In the lab, SrZrO3 (Pnma) at ambient pressure shows a volume of 13.79 Å³/atom (diffraction). According to hybrid DFT (HSE06), tetragonal SrZrO3 (I4/mcm, #140) (at 3 gigapascals) has a volume of 13.6 Å³/atom.

According to DFT (PBEsol), B2Al5As4Bi3 (R3m) has a density of states within about 0.4 eV of the Fermi level of 0.154 states/eV per atom.

At the WC level, orthorhombic intermetallic Ru5Ir (Cmmm, #65) shows a density of states within about 0.2 eV of the Fermi level of 0.979 states/eV per atom.

At the DFT (r2SCAN) level, monoclinic intermetallic Ni3AlZn2Ga (C2/m, #12) (-1.6% equibiaxial strain in (010)) shows a density of states within about 0.2 eV of the Fermi level of 0.470 states/eV per atom, an energy relative to the unstrained cell of 6.232 meV/atom and a mean in-plane stress, positive in tension of -4.777 GPa.